First-principles data

| Crystal | Space group | Case | Theory | Remark | Volume [Å³/atom] | measured |
|---|---|---|---|---|---|---|
| GaPdSc | Pnma | - | DFT-PBEsol | - | 16.9 | - |
| V6RhPd | Pm-3 | - | OFR2 | - | 13.3 | - |
| AgIn8 | I4/mmm | at 2 GPa | DFT-PBEsol | - | 23.1 | - |
| AgBiNa2S4 | I-4 | - | DFT (r2SCAN) | - | 27.6 | - |
| CS2 | P42/mnm | at 4 GPa | HSE06+D3 | - | 20.9 | - |
| BiFe2Pd9 | I4/mmm | - | SevenNet-0 (machine-learned potential) | not the ground state | 15.9 | - |
| Cd3Se5Sn3Te | P4mm | - | DFT (r2SCAN) | - | 26.2 | - |
| Ge3U | Pm-3m | - | hybrid DFT (HSE06) | - | 18.0 | volume = 18.60 Å³/atom (diffraction) |
| Ta2Pt2GeSi | Pmc21 | - | DFT (r2SCAN) | - | 15.5 | - |
| NaAgI6 | P-1 | - | AM05 | doubtful: it relaxed to a cell whose proportions differ from the given one's by over 8% | 40.8 | - |
| Br3HgTl | Pm-3m | - | DFT (r2SCAN) | - | 33.9 | - |
| HfSiO4 | P-4m2 | - | DFT-PBEsol | - | 9.9 | HfSiO4 (I41/amd): volume = 10.73 Å³/atom (diffraction) |
| Au3BiSe4 | I-42m | - | DFT-PBEsol | - | 27.2 | - |
| Mg5Zr4 | I4/mmm | -2% biaxial strain in the (110) plane | DFT-PBEsol | - | 21.7 | - |
| N3ScW | R3c | - | vdW-DF3-opt1 | - | 11.4 | - |
| C10H20MgO12 | P-1 | - | PET-OMat-S+D3(BJ) (machine-learned potential) | - | 8.6 | volume = 8.84 Å³/atom (296 K, diffraction) |